Simulation summary

[HSE06 hybrid DFT] titanium dioxide-II: calculated largest energy gap near the Fermi level = 4.133 eV, calculated highest occupied to lowest unoccupied eigenvalue gap = 4.133 eV; vs measured: TiO2 (Pbcn): band gap 3.18 eV (powder, nanostructure, valence-loss EELS and UV-VIS diffuse reflectance)
[HSEsol] InScO3 (#148), neutral indium on the scandium site, 40-atom cell: calculated largest energy gap near the Fermi level = 4.437 eV, calculated highest occupied to lowest unoccupied eigenvalue gap = 4.437 eV
[DFT-LDA] Pb5SeTe4 (I4/mmm), Sb substituting for Pb (next to 1 Se and 5 Te), 10% Sb: calculated largest energy gap near the Fermi level = 0.207 eV, calculated highest occupied to lowest unoccupied eigenvalue gap = 0.000 eV
[PBE+D3(BJ)] calcium fluoride (CaF2) (#225), selenium substituting for fluorine, 1 in 16: calculated largest energy gap near the Fermi level = 4.780 eV, calculated highest occupied to lowest unoccupied eigenvalue gap = 0.000 eV; vs measured: undoped CaF2 (Fm-3m): band gap 12.0 eV (298 K)
[RPBE] lanthanum copper oxyselenide (LaCuOSe) (#129), zirconium substituting for lanthanum, 1 in 8: calculated largest energy gap near the Fermi level = 1.017 eV, calculated highest occupied to lowest unoccupied eigenvalue gap = 0.000 eV; vs measured: undoped LaCuOSe (P4/nmm): band gap 2.8 eV (powder, diffuse reflectance absorption edge)
[DFT (PBE)] Ga3P2As (#119), neutral vacant gallium site (next to 2 As and 2 P), 30-atom cell: calculated largest energy gap near the Fermi level = 1.159 eV, calculated highest occupied to lowest unoccupied eigenvalue gap = 0.000 eV
[DFT-LDA] scandium tantalate (ScTaO4) (#7): calculated largest energy gap near the Fermi level = 2.917 eV, calculated highest occupied to lowest unoccupied eigenvalue gap = 2.917 eV
[PBE0] cubic barium fluoride (#225): calculated largest energy gap near the Fermi level = 9.340 eV, calculated highest occupied to lowest unoccupied eigenvalue gap = 9.340 eV; vs measured: band gap 11.0 eV (cubic fluorite)
[DFT (PBEsol)] GaAlS3 (P-1): calculated largest energy gap near the Fermi level = 1.312 eV, calculated highest occupied to lowest unoccupied eigenvalue gap = 1.312 eV
[HSE06@PBE] silica (SiO2) (#1): calculated largest energy gap near the Fermi level = 7.394 eV, calculated highest occupied to lowest unoccupied eigenvalue gap = 7.394 eV; vs measured: SiO2 (quartz, P3121): band gap 9.0 eV (approximate)
[PW91] LaYTa2O8 (P2), neutral Ta interstitial, 24-atom cell: calculated largest energy gap near the Fermi level = 2.363 eV, calculated highest occupied to lowest unoccupied eigenvalue gap = 0.150 eV
[r2SCAN+rVV10] Ga3InTe2Se2 (#156): calculated largest energy gap near the Fermi level = 0.828 eV, calculated highest occupied to lowest unoccupied eigenvalue gap = 0.828 eV
[DFT (PBE)] cristobalite-type boron arsenate, germanium substituting for arsenic, 1 in 5: calculated largest energy gap near the Fermi level = 4.372 eV, calculated highest occupied to lowest unoccupied eigenvalue gap = 0.000 eV
[LAK] Cu2BaSe2 (#139): calculated largest energy gap near the Fermi level = 0.712 eV, calculated highest occupied to lowest unoccupied eigenvalue gap = 0.712 eV; vs measured: Cu2BaSe2 (Pnma): band gap 1.63 eV (diffuse reflectance)
[DFT-LDA] aluminum monoxycarbide (Al2CO) (#187), tin substituting for aluminum (next to 3 C and 2 O), 1 in 16: calculated largest energy gap near the Fermi level = 1.306 eV, calculated highest occupied to lowest unoccupied eigenvalue gap = 0.000 eV
[HSE06@PBE] Al4GaSb5 (#44): calculated largest energy gap near the Fermi level = 1.584 eV, calculated highest occupied to lowest unoccupied eigenvalue gap = 1.584 eV; vs measured: Al0.8Ga0.2Sb (alloy, F-43m): band gap 1.49 eV (300 K, cast ingot, p-type 8.6e17 to 2.8e18 cm-3, optical)